First-principles data

- SnSi2N4 [Cc]: HSE computed largest energy gap near the Fermi level 3.624 eV, computed electronic gap between occupied and empty levels 3.624 eV
- strontium vanadium zinc fluoride SrVZnF6 [P312], neutral Cu interstitial (Cu(i)), supercell of 27 atoms: HSE computed largest energy gap near the Fermi level 1.901 eV, net spin magnetic moment per cell 8 Bohr magnetons, largest atomic spin magnetic moment 2.381 Bohr magnetons
- lanthanum(III) tungstate [C2/c], substitutional Bi impurity at the W site (BiW) (4-fold site), 1 in every 6 substituted: HSE computed largest energy gap near the Fermi level 2.463 eV, computed electronic gap between occupied and empty levels 0.028 eV, net spin magnetic moment per cell 1 Bohr magnetons, largest atomic spin magnetic moment 0.259 Bohr magnetons
- potassium trichloride [P-1], substitutional S impurity at the Cl site (SCl) (4-fold site), 1 in every 24 substituted: DD-r2SCANH computed largest energy gap near the Fermi level 3.969 eV, computed electronic gap between occupied and empty levels 3.969 eV, net spin magnetic moment per cell 1 Bohr magnetons, largest atomic spin magnetic moment 0.489 Bohr magnetons
- barium ruthenium hydride Ba2RuH6 [Fm-3m], neutral O interstitial (O(i)), supercell of 36 atoms: HSE computed largest energy gap near the Fermi level 3.174 eV, computed electronic gap between occupied and empty levels 3.174 eV
- distrontium stannate [Pbam], substitutional In impurity at the Sn site (InSn), 1 in every 4 substituted: B3PW91 computed largest energy gap near the Fermi level 3.360 eV, computed electronic gap between occupied and empty levels 0.458 eV, net spin magnetic moment per cell 1 Bohr magnetons, largest atomic spin magnetic moment 0.167 Bohr magnetons; vs observed: undoped Sr2SnO4 (Cmce): optical gap = 4.6 eV (roughly, at an unstated temperature, by optical absorption)
- Hf2ZrS2Se4, neutral Hf-site vacancy (VHf) in a sheet, supercell of 27 atoms: HSE (remark: doubtful: the cell, or its vacuum, may be too small for this result) computed largest energy gap near the Fermi level 1.272 eV
- K2SnTeO6 [R3], neutral K interstitial (K(i)), supercell of 40 atoms: GGA-PBEsol computed largest energy gap near the Fermi level 2.518 eV, computed electronic gap between occupied and empty levels 0.000 eV
- AgNCO [R-3]: RS-DDH computed largest energy gap near the Fermi level 5.415 eV, computed electronic gap between occupied and empty levels 5.415 eV
- Bi3InS6 [Cm]: HSE computed largest energy gap near the Fermi level 1.483 eV, computed electronic gap between occupied and empty levels 1.483 eV
- copper zirconium sulfide Cu2ZrS3, neutral S-site vacancy (VS) (next to 2 Cu and 2 Zr) in a sheet, supercell of 36 atoms: HISS computed largest energy gap near the Fermi level 1.635 eV, computed electronic gap between occupied and empty levels 1.635 eV
- orthorhombic calcium titanium trioxide [Pnma], substitutional As impurity at the O site (AsO) (5-fold site), 1 in every 24 substituted: r2SCAN+rVV10 computed largest energy gap near the Fermi level 0.834 eV, computed electronic gap between occupied and empty levels 0.647 eV; vs observed: undoped CaTiO3 (orthorhombic perovskite, Pnma): band gap = 3.46 eV